DFT results

At the HSE level, Ru3Co3Ni (space group I4mm) (-4.5% biaxial strain in the (001) plane) (remark: doubtful: the cells may be in different spin or electronic states, so their differences needn't come from the stated change) shows a total magnetic moment per atom of 1.21 Bohr magnetons per atom.

According to GGA-PBEsol, Co2MnGa (space group Pm-3m) has a total magnetic moment per atom of 1.01 Bohr magnetons per atom. In the lab, Co2MnGa (L21 full Heusler (Cu2MnAl type), Fm-3m) shows a saturation moment per atom of 1.012 μB (magnetometry).

At the optPBE-vdW level, ZnAgCr4Se8 (space group No. 216) shows a total magnetic moment per atom of 0.79 Bohr magnetons per atom.

According to HSE, CrV2Te4 (space group C2/m) has a total magnetic moment per atom of 0.29 Bohr magnetons per atom.

According to GGA-PBEsol, FeBi2TiO6 (space group No. 148) (+3% biaxial strain parallel to (0001), zero out-of-plane strain) has a total magnetic moment per atom of 0.40 Bohr magnetons per atom.

According to HSE, CrTe5 (space group No. 63) has a total magnetic moment per atom of 0.35 Bohr magnetons per atom.

According to r²SCAN, SnGa2Co3Ge (space group No. 15) (ferromagnetically ordered) has a total magnetic moment per atom of 0.24 Bohr magnetons per atom.

At the PBEsol+SOC level, Co2B (space group I4/mcm) shows a total magnetic moment per atom of 0.59 Bohr magnetons per atom. In experiments on it, the saturation moment per atom is 0.507 μB (printed per 3d atom).

According to GGA-PBEsol, CoZr4Se8 (space group No. 12) has a total magnetic moment per atom of 0.11 Bohr magnetons per atom.

At the PBEsol+SOC level, GaFeCr2N (space group No. 123) (+2.4% biaxial strain parallel to (001), zero out-of-plane strain) shows a total magnetic moment per atom of 0.25 Bohr magnetons per atom.

According to r²SCAN, In3AuPt2Gd3 (space group No. 189) (in the La3Pt2AuIn3 lattice) has a total magnetic moment per atom of 2.47 Bohr magnetons per atom.

According to LAK, TiCrP8 (space group C2) has a total magnetic moment per atom of 0.13 Bohr magnetons per atom.